Q: What does OFR2 give for Zr3W2 (space group I4/mmm) (+0.8% uniaxial strain along [001])?
A: The volume per atom is 19 Å³/atom.

Task: estimate the DFT (r2SCAN) result for monoclinic Ga₄TeSe₅ (space group C2).
Answer: volume per atom 23 Å³/atom

Q: What does DFT-PBEsol give for LaO3 (space group Cmcm)?
A: The volume per atom is 13 Å³/atom.

Task: estimate the DFT-PBEsol result for tetragonal Nb₃Al₂ (space group P4/mbm) (under 10 GPa).
Answer: volume per atom 16 Å³/atom

Q: What does DFT-PBEsol give for tetragonal V₂Ru₄ZnSi (space group P4/nmm) (+1.5% (100) biaxial strain)?
A: The volume per atom is 13 Å³/atom.

Q: What does DFT-PBEsol give for hexagonal HgZnSSe (space group P6₃mc)?
A: The volume per atom is 24 Å³/atom.

Q: What does MACE-MPA-0 (machine-learned potential) give for BaCaMnCoO5 (space group I4/mmm)?
A: The volume per atom is 13 Å³/atom.

Task: estimate the DFT-PBEsol result for Sc2Zr6AsP3 (space group Amm2).
Answer: volume per atom 18 Å³/atom

Task: estimate the hybrid DFT (HSE06) result for hexagonal ScZrNi₄Al₂ (space group P-6m2).
Answer: volume per atom 14 Å³/atom

Q: What does PET-OMat-S (machine-learned potential) give for orthorhombic Y₅PAs₄ (space group Immm) (+1.6% (001) biaxial strain)?
A: The volume per atom is 25 Å³/atom.

Q: What does PET-OMAD-S (machine-learned potential) give for monoclinic Au₃Bi₃Te₅Se (space group Cm) (remark: doubtful: the cells may differ in a second way, such as a distortion that only some of them made, so their differences needn't come from the stated change)?
A: The volume per atom is 29 Å³/atom.

Task: estimate the EAM (force field) result for W (space group Im-3m).
Answer: volume per atom 15 Å³/atom
In experiments on it, the volume is 15.85 Å³/atom (diffraction).

Task: estimate the hybrid DFT (HSE06) result for monoclinic Co₂Pt₂Ni₃ (space group Cm).
Answer: volume per atom 13 Å³/atom

Q: What does PET-OMAD-S (machine-learned potential) give for trigonal As₃Al₅N₇P (space group P3m1)?
A: The volume per atom is 14 Å³/atom.

Task: estimate the DFT-PBEsol result for cubic TiFe₄In (space group F-43m) (remark: doubtful).
Answer: volume per atom 13 Å³/atom

Q: What does DFT (r2SCAN) give for tetragonal Sc₂Hf₂Pd₉Pt₃ (space group I4/mmm)?
A: The volume per atom is 16 Å³/atom.